First-principles data

| Crystal | Space group | System | Functional | Volume [Å³ per atom] | lab value |
|---|---|---|---|---|---|
| 3C-carborundum | - | +3% equibiaxial strain in (111) | EDIP (force field) | 10.8 | unstrained SiC (F-43m): volume = 10.35 Å³/atom (diffraction) |
| AsBC2 | Pmm2 | +1% equibiaxial strain in (100) | PET-MAD-S 1.6 (machine-learned potential) | 9.2 | - |
| sphalerite zinc telluride | - | - | PBE | 29.7 | volume = 28.22 Å³/atom (diffraction) |
| GaInSe2 | R3m | - | rev-vdW-DF2 | 27.2 | - |
| InGaBi2 | R3m | +1.6% biaxial strain in the (0001) plane | PET-MAD-S 1.6 (machine-learned potential) | 36.1 | - |
| NbP2Ta | Imm2 | Imm2 atomic arrangement with 33% mixed pairs | r²SCAN | 15.8 | - |
| nickelous oxide | P4_2/mmc | uniaxial strain ε = -2% along [100] | LDA | 9.1 | unstrained NiO (Fm-3m): volume = 9.08 Å³/atom (diffraction) |
| CuO2Sn | P4/nmm | - | PBE+D3(BJ) | 14.4 | - |